Computed values

r2SCAN predicts that BaMnSb2O8 (space group C2/m) (spins up-up-down) has a magnetic moment of 0.08 μB/atom.

rev-vdW-DF2 gives Ti3STe5 (space group P3m1) a cell volume per atom of 25.3 A^3/atom.

PET-OMat-S (machine-learned potential) gives tetragonal BeGa2SiN4 (space group I-42m) a Hill-averaged shear modulus GH of 132.0 GPa, a VRH Young's modulus of 321.2 GPa, a C11 of 300.9 GPa, a C12 of 125.3 GPa, a C13 of 133.3 GPa and a C33 of 317.5 GPa.

Measurements on unstrained Hf5Ga3 (P63/mcm) find a volume of 19.48 Å³/atom (diffraction). SevenNet-0 (machine-learned potential) gives Hf5Ga3 (space group P63/mcm) (+0.8% biaxial strain in the (0001) plane) a cell volume per atom of 19.9 A^3/atom.

r2SCAN gives orthorhombic MgHgTe2 (magnesium mercury telluride) (space group Pmn21) (uniaxial strain ∥ [010]: +1.5%, transverse dimensions constant) a directionally averaged hole effective mass (harmonic mean) of 0.446 m_0, an E_strain of 1.415 meV atom⁻¹ and a σ (uniaxial, tension positive) of 0.876 GPa.

r2SCAN predicts that tetragonal intermetallic Fe4PtPd2Ni3 (space group P4mm) has a magnetic moment of 1.53 μB/atom.

In the lab, unstrained SiC (4-layer polytype, P63mc) shows a density of 3.2 g/cm³ (ceramic, sintered, mixed 4H/6H, powder with 1.69 wt% O). In the lab, unstrained SiC (α, 19-layer, P3m1) shows a = 3.073, c = 47.75 Å. r2SCAN gives 21H-SiC (biaxially strained by -3% in the (0001) plane) a lattice parameter a of 2.986 angstrom, a cell parameter along the c axis of 53.17 angstrom, a mass density of 3.405 g/cm3, an avg. NN distance rNN of 1.843 angstrom, a d_min(C–first shell) of 1.842 angstrom and a maximum distance from C to its first-shell neighbors of 1.884 angstrom.

SOGGA11-X gives rhombohedral Ba3W2O9 (barium tungsten oxide) (space group R-3m) a computed band gap of 6.28 eV.